* Zr3Ag3S8 [R-3m]: r²SCAN cell length a 7.586 Å, c-axis lattice parameter 18.81 Å
* CsCu3O2 [P-3m1]: HSE06 cell length a 5.288 Å, c-axis lattice parameter 5.595 Å [experimental value: a = 5.25, c = 5.442 Å (diffraction)]
* MgCd2Te3 [Cm]: r²SCAN cell length a 17.10 Å, lattice parameter b 4.616 Å, c-axis lattice parameter 10.97 Å
* Na6WP4 [P63mc]: r²SCAN cell length a 9.115 Å, c-axis lattice parameter 7.143 Å